* CClN (Pmmn, orthorhombic): r2SCAN+D3(BJ) formation energy 0.26 eV/atom
* Y3Cr5O12 (Ia-3d): LDA (remark: doubtful: it includes the strain energy of another functional's geometry) formation energy -2.86 eV/atom
* double perovskite Ba2YSbO6 (Fm-3m): BLYP (remark: doubtful: it includes the strain energy of another functional's geometry) formation energy -2.73 eV/atom
* NiAu2 (Cmmm), Amm2 order: SCAN formation energy 0.09 eV/atom
* Y2CoPt3Si4 (P-4m2, tetragonal): r²SCAN formation energy -1.08 eV/atom
* LaAlAs2O6 (R-3, rhombohedral): MACE-MPA-0 (machine-learned potential) formation energy -2.21 eV/atom
* Li2GeTe3 (Imm2): LDA formation energy -0.45 eV/atom
* MgNa2SiSe4 (I-42m, tetragonal): LDA formation energy -0.86 eV/atom
* ZrTiO4 (R-3m, rhombohedral): GGA-PBEsol formation energy -3.17 eV/atom [experiment: ZrTiO4 (orthorhombic alpha-PbO2 type, disordered, Pbcn): formation enthalpy -2015 kJ/mol (powder, 298 K, oxide-melt solution calorimetry with tabulated oxide enthalpies)]
* Sc3CuPd (P2/m, monoclinic): GGA-PBEsol formation energy -0.36 eV/atom
* Gd9ZnGa2 (Cmmm): GGA-PBEsol formation energy -0.24 eV/atom
* MnWN2 (P63/mmc): r²SCAN (remark: doubtful) formation energy -0.56 eV/atom
* MgGeTeO6 (P312): SCAN formation energy -1.87 eV/atom
* CdHgSSe (I-4m2, tetragonal): PET-OMat-S (machine-learned potential) formation energy -0.39 eV/atom
* LiY2Cu2 (P4/mbm, tetragonal): HSE (remark: doubtful: it includes the strain energy of another functional's geometry) formation energy -0.15 eV/atom
* Ba3Al2GeSi (C2/c): AM05 (remark: doubtful: it includes the strain energy of another functional's geometry) formation energy -0.40 eV/atom
* Ni4Zn3 (I4/mmm): HSE (remark: doubtful: it includes the strain energy of another functional's geometry) formation energy -0.03 eV/atom
* BaHOI (P6_3mc, hexagonal): SevenNet-0 (machine-learned potential) formation energy -1.97 eV/atom
* In4Al2P3As3 (P3m1, trigonal): HSE (remark: doubtful: it includes the strain energy of another functional's geometry) formation energy -0.41 eV/atom
* Mg4SSe2Te (I-42m, tetragonal): PET-OMat-S (machine-learned potential) formation energy -1.19 eV/atom
* Fe3Co3PdNi5 (Pmm2, orthorhombic): GGA-PBEsol formation energy -0.04 eV/atom
* Ti2FeN (R-3m, rhombohedral): LDA formation energy -1.28 eV/atom
* Mg2CuInS4 (I-42m): HSE formation energy -1.08 eV/atom
* MgTiPt6 (P4/mmm, tetragonal): PET-OMat-S (machine-learned potential) formation energy -0.78 eV/atom
* BiAsTe3 (C2/m): LDA formation energy -0.08 eV/atom
* Ca2ScTaO6 (P4/mmm, tetragonal): GGA-PBEsol formation energy -3.15 eV/atom
* Ba2Cu2BiSbF2 (P4mm, tetragonal): OFR2 (remark: doubtful: it includes the strain energy of another functional's geometry) formation energy -1.69 eV/atom
* LaZnHfAs3 (P2_1/m, monoclinic): GGA-PBEsol formation energy -0.93 eV/atom
* CrIn (Fd-3m, cubic): SevenNet-0 (machine-learned potential) formation energy 0.54 eV/atom
* Rb3ReH6 (Fm-3m, cubic): PET-OMat-S (machine-learned potential) formation energy -0.05 eV/atom
* Mn2Ga3 (P-3m1, trigonal): MS2 (remark: doubtful: it includes the strain energy of another functional's geometry) formation energy -0.08 eV/atom
* VPt3Se6Te2 (P3m1, trigonal): MACE-MPA-0 (machine-learned potential) (remark: doubtful: it includes the strain energy of another functional's geometry) formation energy -0.41 eV/atom